Simulation summary

GGA-PBEsol predicts that the (010) surface of KAgO2 (P21/c) (7.4 Å film) has a surface energy of 0.72 J/m². HSE06@PBE predicts that a 2D sheet of monoclinic Sn4Se5S3 (Cm) (2 monolayers) (remark: doubtful) has an ionization potential of 6.57 eV. GGA-PBE predicts that a (11-20) slab of rhombohedral Ca2SeTe (R-3m) (8.7 Å slab) has a mean distance to the nearest neighbour of 2.921 Å, a distance between the film's outermost nuclei of 7.044 Å and a shortest distance between two atoms of 2.866 Å. MACE-MPA-0 (machine-learned potential) gives the (11-20) surface of CdAl2HfO6 (P-3m1) (6.8 Å film) a surface energy of 0.66 J/m². GGA-PBEsol gives monoclinic Cr5Te8 (C2/m) a net magnetic moment of 1.10 μB per atom. Measurements on CrTe1.6 (alloy, C2/m) find a saturation moment per atom of 0.9231 μB (saturation magnetization). GGA-PBEsol predicts that Al substituting for Ni in NiFe (R-3m) (1 in 16) has a lattice constant a of 2.475 Å, a lattice constant c of 12.25 Å, a mean distance from the doped site to its 12 nearest neighbours of 2.509 Å and a change in volume per atom of 0.615 %. GGA-PBE gives orthorhombic CoAgSi2 (Pmc21) a volume of 14.4 Å³ per atom. optB88-vdW gives a V_Si[0] center in β-Si3N4 (periodic cell with 42 atoms) (remark: doubtful: the moment doesn't fit the electron count, so bands are partly filled on this k-mesh) a net spin moment of the cell of 3.79 μB and a largest spin moment on one atom of 0.852 μB. GGA-PBEsol gives a V_C[0] center (next to 6 Nb) in rhombohedral HfNb3C4 (R-3m) (periodic cell with 32 atoms) a density of states within about 0.4 eV of the Fermi level of 0.321 states/eV per atom. RPBE predicts that the (100) surface of SiO2 (Pna21) (10.2 Å film) (remark: doubtful: it includes the strain energy of another functional's geometry) has a surface energy of 1.81 J/m². As measured, SiO2 (amorphous) has a mean surface energy of 0.26 J/m² (296 K, total surface energy, anhydrous, heat of solution). GGA-PBEsol gives Rb2Se3 (Cmc21) a theoretical smallest direct gap of 0.882 eV. r²SCAN gives monoclinic Sc3InAlGaN6 (Cm) a volume of 10.8 Å³ per atom. r2SCAN+D3(BJ) gives an As_Se center in t-Se (on 1 of 27 sublattice sites) a lattice constant a of 4.268 Å, a lattice constant c of 5.051 Å, a mean distance from the doped site to its 2 nearest neighbours of 2.464 Å and a change in volume per atom of -1.974 %. DFT-LDA gives monoclinic Ag3Zn (C2/m) a volume of 15.4 Å³ per atom. rSCAN gives the (001) surface of cotunnite-type SrH2 (Pnma) (10.8 Å film) an ionization potential of 4.63 eV. r2SCAN+SOC gives a (100) film of ThCu2Ge2 (about 8 Å thick (on the ordered crystal's own axes), with Au for the outermost Cu) a work function of 4.59 eV. PW91 gives a (11-20) slab of hexagonal Fe2SeTe (P-6m2) (5.8 Å slab) a net magnetic moment of 0.94 μB per atom. r2SCAN+rVV10 predicts that a Ge_As center in tetragonal Zr2AlAsTe2 (P-4m2) (25% Ge doping) has a density of states within about 0.4 eV of the Fermi level of 0.210 states/eV per atom. GGA-PBEsol gives the (10-10) surface of C14 SrMg2 (P63/mmc) (16.7 Å film) a surface energy of 0.58 J/m². GGA-PBEsol predicts that the (100) surface of Te (Cmmm) (6.8 Å film) has a mean distance to the nearest neighbour of 3.036 Å, a distance between the film's outermost nuclei of 4.122 Å and a shortest distance between two atoms of 3.036 Å. DFT-LDA predicts that a 2D sheet of monoclinic WMoS4 (Cm) (2 monolayers) (remark: doubtful) has an electron affinity of 4.45 eV. DFT-LDA gives an Al_In[0] center (site 2 of 2) in rhombohedral In2GaAlS6 (R3) (30-atom supercell, elemental reference states) (remark: doubtful: it includes the strain energy of another functional's geometry) a formation energy of -0.98 eV. DFT-LDA predicts that a 2D sheet of monoclinic FeCoP2S6 (C2) (1L nanosheet) has a largest spin moment on one atom of 3.107 μB. GGA-PBEsol predicts that a W_Mo center in orthorhombic MoN (Amm2) (doped with 6.25% tungsten and biaxially strained by -3% in the (10-10) plane) has a lattice constant a of 2.741 Å, a lattice constant b of 2.759 Å, a lattice constant c of 5.037 Å, a mean distance from the doped site to its 6 nearest neighbours of 2.116 Å and a change in volume per atom of 0.056 %.